Calculated properties

Task: estimate the HSE06 result for P on the N site (P_N) in Ca₂N (space group R3̄m) (1/16 substitution).
Answer: ΔE_sub 0.16 eV

Q: What does r2SCAN give for a neutral Co vacancy (site 2 of 6) in Nb3MoCo8 (space group Cm) (36-atom cell)?
A: The mean density of states in a window of roughly ±0.4 eV centred on EF is 1.360 states/eV per atom.

Task: estimate the PBEsol result for InAlPSb (space group P222₁).
Answer: G_VRH 29.42 GPa, Young's modulus (Voigt–Reuss–Hill average) 75.79 GPa, Poisson's ratio (Voigt–Reuss–Hill average) 0.288 and HV (empirical estimate) 4.442 GPa

Task: estimate the HSE06 result for a neutral vacant Cu site (Vac_Cu) (site 2 of 2) in Ti₄AgCu₃Al₄ (space group Amm2) (36-atom supercell, referenced to the pure elements) (remark: doubtful: it includes the strain energy of another functional's geometry).
Answer: E_f 1.49 eV

Q: What does HSE06+D3(BJ) give for a sheet of Sb2SSeI2 (space group Pm) (2 layers)?
A: The calculated VBM–CBM gap is 1.62 eV.

Task: estimate the HISS result for the Sc₂ZnGa (110) surface (space group Fm3̄m) (thickness t = 9.3 Å).
Answer: mean density of states in a window of roughly ±0.2 eV centred on EF 0.587 states/eV per atom

Task: estimate the PBEsol result for CaMg₃O₈ (space group R3̄).
Answer: E_f -1.86 eV/atom

Q: What does HSE06 give for Sb on the Bi site (Sb_Bi) in LaSc₂BiO₆ (space group Pmm2) (1/4 substitution)?
A: The calculated largest energy gap near the Fermi level is 4.326 eV and the calculated energy gap between occupied and unoccupied states is 4.326 eV.

Task: estimate the r2SCAN+D3(BJ)-ATM result for a neutral Zn vacancy (site 6 of 6) in MgZn6S6Se (space group R3m) (42-atom cell) (remark: doubtful: the moment doesn't fit the electron count, so bands are partly filled on this k-mesh).
Answer: net spin magnetic moment per cell 1.75 Bohr magnetons and maximum site-projected spin moment 0.292 Bohr magnetons

Task: estimate the PBEsol+SOC result for Co on the Ni site (Co_Ni) in BaNiO₃ (space group P6₃mc) (1/6 substitution).
Answer: net spin magnetic moment per cell 0.994 Bohr magnetons, maximum site-projected spin moment 0.604 Bohr magnetons and magnitude of the largest atomic orbital magnetic moment 0.401 Bohr magnetons

Q: What does rigid-ion Morse (force field) give for CaGe₂O₅ (space group P1̄) (remark: doubtful)?
A: The V/N is 11.8 Å³/atom.
In experiments on it, the volume is 11.35 Å³/atom (diffraction).

Task: estimate the r2SCAN result for A15 Ta3Au (space group Pm-3n).
Answer: crystallographic density Dx 17.37 g/cm^3, average distance from each atom to its closest neighbor 2.682 Å, lattice parameter a 5.210 Å and average bond length from Ta to its 14 closest atoms 3.028 Å
Experimentally, Ta3Au (Pm-3n) has a = 5.222 Å (Cr3Si type).